Simulation summary

compound; symmetry; case; functional; result; measured
VPt7Ge2; I4/mmm; -; PBEsol; "lattice constant a 3.896 Å; lattice constant c 20.67 Å; density 16.53 g/cm³; mean distance to the nearest neighbour 2.577 Å"; -
CsHSe; P21/m; -; HSE06; "lattice constant a 5.009 Å; lattice constant b 5.672 Å; lattice constant c 7.570 Å; density 3.349 g/cm³; mean distance to the nearest neighbour 2.096 Å; β of the conventional cell 101.1 °"; -
C24H10F24N10Rh2; P-1; -; rVV10; "lattice constant a 9.254 Å; lattice constant b 9.311 Å; lattice constant c 10.61 Å; density 2.168 g/cm³; mean distance to the nearest neighbour 1.309 Å"; a = 9.359, b = 9.434, c = 10.913 Å (100 K, X-ray diffraction, on the paper's own axes)
monoclinic Y2O3; C2/m; (010) in-plane biaxial strain of +4.5%; r²SCAN; "lattice constant a 14.58 Å; lattice constant b 3.387 Å; lattice constant c 9.002 Å; density 5.142 g/cm³; mean distance to the nearest neighbour 2.266 Å; shortest distance from Y to its first shell of neighbours 2.229 Å"; "Y2O3 (C2/m): a = 13.892, b = 3.494, c = 8.614 Å (synchrotron powder XRD, on the paper's own axes); unstrained Y2O3 (monoclinic, C2/m): density = 5.43 g/cm³"
Li3UO4; I4/mmm; -; PBEsol; "lattice constant a 4.442 Å; lattice constant c 8.377 Å; density 6.486 g/cm³; mean distance to the nearest neighbour 2.071 Å"; -
NbCo; Pnma; -; PBEsol; "lattice constant a 10.10 Å; lattice constant b 4.227 Å; lattice constant c 5.112 Å; density 9.242 g/cm³; mean distance to the nearest neighbour 2.474 Å"; -
C18H10Cl2O2S2; P-1; -; r2SCAN+D3(BJ); "lattice constant a 3.826 Å; lattice constant b 8.759 Å; lattice constant c 11.20 Å; density 1.750 g/cm³; mean distance to the nearest neighbour 1.266 Å"; a = 3.861, b = 8.825, c = 11.232 Å (single crystal, 130 K, single-crystal X-ray diffraction, on the paper's own axes)
epsilon-TiO; -; (0001) in-plane biaxial strain of -0.75%; r²SCAN; "lattice constant a 4.940 Å; lattice constant c 2.882 Å; density 5.223 g/cm³; mean distance to the nearest neighbour 2.000 Å; shortest distance from Ti to its first shell of neighbours 1.953 Å; longest distance from Ti to its first shell of neighbours 2.092 Å"; "unstrained TiO (P-62m): a = 4.994, c = 2.877 Å (single crystal, X-ray diffraction); unstrained TiO (cubic NaCl type, Fm-3m): density = 4.88 g/cm³"
RbCaVI2Cl4; C2; FM; PBEsol; "lattice constant a 7.073 Å; lattice constant b 11.52 Å; lattice constant c 7.392 Å; density 3.184 g/cm³; mean distance to the nearest neighbour 2.588 Å; β of the conventional cell 97.67 °"; -
NbV2Si; Ama2; (100) in-plane biaxial strain of +0.5%; r²SCAN; "lattice constant a 4.862 Å; lattice constant b 6.842 Å; lattice constant c 6.829 Å; density 6.518 g/cm³; mean distance to the nearest neighbour 2.455 Å; shortest distance from V to its first shell of neighbours 2.357 Å"; -
Ba2TiSnO6; Pmm2; -; HSE06; "lattice constant a 4.051 Å; lattice constant b 8.054 Å; lattice constant c 4.122 Å; density 6.634 g/cm³; mean distance to the nearest neighbour 2.125 Å"; -
SrGeP2O8; C2/m; +2.4% biaxial strain in the (001) plane; r²SCAN; "lattice constant a 8.040 Å; lattice constant b 5.211 Å; lattice constant c 7.251 Å; density 3.836 g/cm³; mean distance to the nearest neighbour 1.649 Å; shortest distance from P to its first shell of neighbours 1.503 Å"; -
IrCo5Al2; Amm2; -; r²SCAN; "lattice constant a 4.215 Å; lattice constant b 4.993 Å; lattice constant c 9.070 Å; density 9.411 g/cm³; mean distance to the nearest neighbour 2.457 Å"; -
MgGeAs2; I-42d; at 2 GPa; HSE06; "lattice constant a 5.903 Å; lattice constant c 10.96 Å; density 4.293 g/cm³; mean distance to the nearest neighbour 2.456 Å; shortest distance from As to its first shell of neighbours 2.413 Å; longest distance from As to its first shell of neighbours 2.585 Å"; -
ScRhIn5; P4/mmm; -; PBEsol; "lattice constant a 4.539 Å; lattice constant c 7.243 Å; density 8.035 g/cm³; mean distance to the nearest neighbour 2.829 Å"; -
SrBiFeNbO6; R3; (0001) in-plane biaxial strain of -1.5%; r²SCAN; "lattice constant a 5.685 Å; lattice constant c 13.87 Å; density 6.947 g/cm³; mean distance to the nearest neighbour 2.054 Å; shortest distance from O to its first shell of neighbours 1.900 Å; longest distance from O to its first shell of neighbours 2.158 Å"; -